Computed values

Formula	Space group	System	experiment	Theory	Remark	Computed band gap [eV]
PdAuSnSb	P3m1	(11-20) surface, 6.3 Å film	-	DFT (r2SCAN)	-	0.00
Eu2O2S	P-3m1	(10-11) facet, film thickness 5.9 Å	-	HISS	doubtful	1.01
Sc2AsS	R-3m	(11-20) facet, film thickness 7.5 Å	-	DFT (r2SCAN)	-	0.00
Ti6RuCu5	Cmm2	(010) facet, film thickness 19.6 Å	-	hybrid DFT (HSE06)	-	0.00
GeO2	C2/m	-	GeO2 (rutile, P42/mnm): band gap = 4.68 eV (10 K, optical absorption)	HISS	-	5.52
TiRu2Ge	-	thin (110)-oriented layer, approximately 8 Å thick, with Si on the outermost Ge sites	-	hybrid DFT (HSE06)	-	0.00
Cs2AgAuBr6	I4/mmm	-	-	optB88-vdW	-	0.00
CaCuBi	P63mc	(10-10) facet, film thickness 4.0 Å	-	hybrid DFT (HSE06)	-	0.70
CaZn2Al2	I4/mmm	(100) surface, 8.2 Å film	-	hybrid DFT (HSE06)	-	0.00
BaMg2Ga6	Immm	(100) facet, film thickness 8.6 Å	-	hybrid DFT (HSE06)	-	0.00
Ti6Al2C	Fm-3m	-	-	rev-vdW-DF2	-	0.00
CaYRh2	P4/mmm	(110) surface, 4.8 Å film	-	r²SCAN+D3(BJ)-ATM	-	0.00
MnPdP	P4/nmm	(100) facet, film thickness 9.1 Å	-	hybrid DFT (HSE06)	-	0.00
Sn4S5	I4/m	-	-	hybrid DFT (HSE06)	-	0.00
KClF2	R-3m	(11-20) facet, film thickness 10.8 Å	-	HSEsol	-	5.15
Ti2Au2C	R-3m	(10-11) facet, film thickness 10.5 Å	-	hybrid DFT (HSE06)	-	0.00
CrIr5	P-62m	(10-10) facet, film thickness 8.1 Å	-	hybrid DFT (HSE06)	-	0.00
InGa2BAs4	Cm	-	-	mBEEF	-	0.23
Zr2TaC2N	P3m1	(11-20) facet, film thickness 8.1 Å	-	hybrid DFT (HSE06)	-	0.00
Mg2CdSe3	Cc	(010) facet, film thickness 6.3 Å	-	DFT (r2SCAN)	-	2.75
Ta2Co3Si	P63/mmc	(10-10) facet, film thickness 4.2 Å	-	HISS	-	0.00
WMo4Ge10	Fmmm	-	-	DFT (PBEsol)	-	0.00
PdAu3Sn6	P3m1	(11-20) facet, film thickness 6.8 Å	-	hybrid DFT (HSE06)	-	0.00
Co2ZnSi	Fm-3m	(110) facet, film thickness 3.9 Å	-	vdW-DF3-opt2	-	0.00